First-principles data

orthorhombic TiOCl (Pmmn, no. 59) by r2SCAN+D4 -> C33 27.2 GPa, C44 10.3 GPa, C66 49.9 GPa
D022 TaPd3 (I4/mmm, no. 139) by r2SCAN+D3 -> enthalpy of formation -0.49 eV per atom; vs observed: formation enthalpy -144.4 kJ/mol (direct synthesis calorimetry at 1473 K)
orthorhombic InI (indium iodide) (Cmcm, no. 63) by optB86b-vdW -> cell length a 4.778 Å, lattice constant b 12.716 Å, unit cell dimension c 4.805 Å; vs observed: a = 4.763, b = 12.781, c = 4.909 Å (diffraction, on the paper's own axes)
Ag4V2O7 (Pbca) by HSE06+D3 -> enthalpy of formation -1.27 eV per atom
spinel CdCr2O4 (Fd-3m) by revPBE+D3 -> cell length a 8.631 Å; vs observed: a = 8.59 Å (spinel)
zircon-type YAsO4, on the r2SCAN structure by G₀W₀@r2SCAN -> calculated E_gap 7.19 eV
Fe3Al2Si3O12 (Ia-3d) by r2SCAN+U -> rigidity modulus μ of the isotropic aggregate 96.5 GPa, E_iso 245 GPa, isotropic Poisson ratio ν 0.272, C11 307 GPa, C12 114 GPa, C13 118 GPa; vs observed: shear modulus 99 GPa (almandine garnet), Young's modulus 241.8 GPa (almandine), Poisson's ratio 0.27 (almandine, 298 K, average over crystal directions), C11 304.8 GPa (almandine garnet, single crystal, 293 K, natural garnet), C12 112.3 GPa (almandine garnet, single crystal, 293 K, natural garnet)
monoclinic CsBi4Te6 (cesium bismuth telluride) (C2/m, no. 12), on the r2SCAN+rVV10 structure by mTASK -> calculated E_gap 0.89 eV; vs observed: band gap 0.1 eV (approximate value)
monoclinic Hg2SO4 (P2/c, no. 13) by r2SCAN+rVV10 -> enthalpy of formation -1.08 eV per atom; vs observed: formation enthalpy -741.99 kJ/mol (298 K)
tetragonal YNi2B2C (I4/mmm, no. 139) by PBE0 -> B_0 195 GPa; vs observed: bulk modulus 200 GPa (298 K, compression under pressure)
Mn2Al3Si3O11(OH)3 (P21/m) by r2SCAN+D3 (remark: D3 may have made this false) -> C33 291 GPa, C44 69.0 GPa, C66 94.3 GPa
hexagonal Mo5Ge3 (molybdenum germanide) (P63/mcm, no. 193) by DFT-r2SCAN -> average volume per atom 15.2 Å3/atom
calcite-type FeBO3 by DFT-r2SCAN -> enthalpy of formation -2.11 eV per atom
Nowotny chimney-ladder Mn15Si26 by PBE0 -> enthalpy of formation 0.08 eV per atom
Laves phase CsBi2 (Fd-3m, no. 227) by HSE06+D3 -> average volume per atom 35.7 Å3/atom
cubic Fe3Si (iron silicide) (Fm-3m, no. 225) by vdW-DF-cx -> C33 315 GPa, C44 158 GPa, C66 158 GPa; vs observed: C44 135 GPa (single crystal, 293 K, ultrasonic)
cotunnite-type CaH2 (Pnma, no. 62) by LAK -> enthalpy of formation -0.68 eV per atom; vs observed: formation enthalpy -44.5 kcal/mol, or -0.643 eV/atom (298 K)
wurtzite MgTe by r2SCAN+D3 -> cell length a 4.550 Å, unit cell dimension c 7.411 Å; vs observed: a = 4.54, c = 7.39 Å (wurtzite, 298 K)
C15 LaRh2 by r2SCANh -> enthalpy of formation -0.81 eV per atom
cubic Ru2VGe (ruthenium vanadium germanide) (Fm-3m, no. 225) by revTPSS -> enthalpy of formation -0.43 eV per atom
CsCl-type ScIr by B3LYP -> average volume per atom 17.0 Å3/atom; vs observed: volume 16.48 Å³/atom (diffraction)
hexagonal LuMnO3 (P63cm, no. 185) by BEEF-vdW -> B_0 152 GPa
PbBrF (P4/nmm) by AM05 -> C33 14.5 GPa, C44 16.2 GPa, C66 27.2 GPa
heazlewoodite (Ni3S2) by PBE0 -> characteristic Debye temperature Θ 457 K